We ran DFT-r2SCAN on Hf3TiO8 (hafnium titanium oxide) (P-4m2) (with the lattice vectors of Hf3ZrO8) and found that its avg. NN distance rNN is 2.026 Å and its ⟨d⟩ from the Ti site to its 4 NNs is 1.994 Å.
We ran HSEsol on Mg4VN4 (magnesium vanadium nitride) (P-43m) and found that its total magnetic moment per atom is 0.11 μB/atom.
We ran DFT-PBEsol on Pb6SnTe7 (R-3) and found that its atomic volume is 33.1 Å^3/atom.
When AsFSn (F-43m) (at 1.5 gigapascals) is calculated with DFT-PBEsol, the atomic volume is 18.9 Å^3/atom.
When γ-InSe (R3m) is calculated with PBE+D3(BJ), the atomic volume is 29.3 Å^3/atom.
We ran PET-MAD-S 1.6 (machine-learned potential) on CuZnS2 (copper zinc sulfide) (P3m1) (+1% (0001) biaxial strain) and found that its atomic volume is 18.7 Å^3/atom.
We ran PBE+D3(BJ) on CsCl-type BrCs and found that its GH is 8.78 GPa, its Young's modulus E in the Hill approximation is 21.97 GPa, its elastic constant C11 is 29.59 GPa, its elastic constant C12 is 7.23 GPa and its elastic constant C44 is 7.47 GPa. As measured, BrCs (Pm-3m) has a shear modulus of 8.6 GPa, a Young's modulus of 23 GPa (cubic, 293 K, polycrystal average from single-crystal data), a C11 of 30.63 GPa (CsCl type, single crystal, 298 K, adiabatic), a C12 of 10.35 GPa (single crystal, 4.2 K) and a C44 of 7.5 GPa (single crystal, 293 K, ultrasonic).
When intermetallic Ti2Ru4IrAl3 (P4mm) (-2.4% (001) biaxial strain) is calculated with RPBE (remark: doubtful: the k-mesh, or the interpolation on it, may be too coarse), the D(E) averaged from about 0.2 eV below to about 0.2 eV above EF is 0.433 states/eV per atom.